First-principles data

Experiment gives undoped Bi2OS2 (tetragonal layered, CeOBiS2 type, P4/nmm) a band gap of 0.99 eV (powder, diffuse reflectance). DFT (LDA) predicts that Te substituting for S (4-fold site) in Bi2OS2 in P4/nmm (25% Te) (remark: doubtful) has a calculated max. energy gap near E_F of 0.460 eV and a calculated energy separation between the highest filled and lowest empty states of 0.460 eV.